| Formula | Symmetry | System | Method | Result | observed |
|---|---|---|---|---|---|
| ordered Sn0.25Si0.75 | R3m | - | r2SCAN | computed widest gap near the Fermi level 0.344 eV; computed gap between filled and empty levels 0.344 eV | - |
| InAl2BSb4 | R3m | - | LDA | lattice constant a 4.217 Å; lattice constant c 41.92 Å | - |
| Cd6SnSb | P4/mmm | - | PET-MAD-S 1.6 (machine-learned potential) | formation energy 0.12 eV per atom | - |
| (10-11)-oriented Co2Ni2Cu surface | R-3m | film thickness 4.2 Å | MACE-MPA-0 (machine-learned potential) | surface energy 2.28 J/m² | - |
| Bi3GaO6 | R3 | - | PBE | volume 15.2 Å³ per atom | - |
| alpha-TiNBr | Pmmn | sheet, 1 ML | LDA | computed band gap 0.51 eV | - |
| CoPdSi2 | P21/m | - | PBE | shortest distance between two atoms 2.270 Å | - |
| HfTiC | R3m | (11-20) surface, 6.3 Å film | PBEsol | surface energy 3.02 J/m² | - |
| NaO3Br | P213 | - | PBE+D4 | volume 15.5 Å³ per atom | volume = 15.09 Å³/atom (diffraction) |
| SiO2 | Pna21 | neutral copper at an interstitial site, simulation box of 24 atoms | PBE | largest shift of a host atom 0.140 Å | - |
| (010)-oriented Si6C3SnGe2 surface | Cm | film thickness 10.8 Å | PBE | surface energy 1.21 J/m² | - |
| PdAuSn6Bi2 | P2 | (001) surface, 11.7 Å film | r2SCAN | work function 4.04 eV | - |